Computed values

With AM05, we obtain for VIr₂Zn [P4/mmm] (P = 8 GPa) an average volume per atom of 13 A^3/atom.

Calculations on LaNbO4 [I41/amd] with AM05 yield an average volume per atom of 16 A^3/atom. Measurements on LaNbO4 (C2/c) find a volume of 13.95 Å³/atom (diffraction).

With SevenNet-0 (machine-learned potential), we obtain for Pb₂HgSSe₂ [P3m1] an average volume per atom of 35 A^3/atom.

With PET-OMAD-S (machine-learned potential), we obtain for HfAu₂ [I4/mmm] an average volume per atom of 18 A^3/atom.

With DFT (PBEsol), we obtain for MgHg₃S₂Te₂ [R3m] (biaxially strained by -1% in the (0001) plane) an average volume per atom of 29 A^3/atom.

With DFT (r2SCAN), we obtain for BaSrLa₄Zn₂O₁₀ [I422] an average volume per atom of 15 A^3/atom.

Calculations on BeCdGe2Bi4 [I-4] with SevenNet-0 (machine-learned potential) yield an average volume per atom of 33 A^3/atom.

Calculations on MgSc₂Ta [Cmmm] with HSE12s (remark: doubtful: it relaxed to a cell whose proportions differ from the given one's by over 8%) yield an average volume per atom of 22 A^3/atom.

Calculations on Cd₄S₂SeTe [I4̄2m] with PET-MAD-S 1.6 (machine-learned potential) yield an average volume per atom of 28 A^3/atom.

With PET-MAD-S 1.6 (machine-learned potential), we obtain for CuF3 [P6322] (-2% biaxial strain in the (10-10) plane) an average volume per atom of 10 A^3/atom.

With DFT (r2SCAN), we obtain for InGaTe₂ [I4/mcm] (-0.5% [100] uniaxial strain) an average volume per atom of 31 A^3/atom.

Calculations on ZrTe₂Cl₂ [C2/m] with rVV10 yield an average volume per atom of 29 A^3/atom.

Calculations on GeSi3 [I-42d] (+3% uniaxial strain along [100]) with LC-ωPBE yield an average volume per atom of 20 A^3/atom.

With hybrid DFT (HSE06), we obtain for HfZr₂MoN₄ [P6̄m2] an average volume per atom of 11 A^3/atom.

With DFT (PBEsol), we obtain for cubic diamond (carbon) (biaxially strained by +1.2% in the (110) plane) an average volume per atom of 6 A^3/atom. When unstrained C (Fd-3m) is measured, the volume is 5.67 Å³/atom (323 K, diffraction).

Calculations on LuRhPt [Imma] with DFT (r2SCAN) yield an average volume per atom of 18 A^3/atom.

With r²SCAN+SOC, we obtain for Zr₃Zn [I4/mmm] an average volume per atom of 21 A^3/atom.

Calculations on MgCdSe₂ [I4̄2d] with DFT (r2SCAN) yield an average volume per atom of 28 A^3/atom.

Calculations on rock-salt yttrium mononitride [Fm3̄m] with optB88-vdW yield an average volume per atom of 15 A^3/atom. Measurements on YN (Fm-3m) find a volume of 14.65 Å³/atom (diffraction).

Calculations on CaF2-type nickel disilicide (biaxially strained by -2.25% in the (110) plane) with r²SCAN+rVV10 yield an average volume per atom of 13 A^3/atom. In the lab, unstrained NiSi2 (Fm-3m) shows a volume of 13.17 Å³/atom (diffraction).

Calculations on LuNbAl₄ [F4̄3m] with DFT (r2SCAN) yield an average volume per atom of 17 A^3/atom.

Calculations on CaNb₂O₅ [Pmmn] with DFT (PBEsol) yield an average volume per atom of 14 A^3/atom.

With MACE-MPA-0 (machine-learned potential), we obtain for YAu5 [F-43m] an average volume per atom of 20 A^3/atom.

With DFT (r2SCAN), we obtain for Rh₃Al [P6₃/mmc] an average volume per atom of 14 A^3/atom.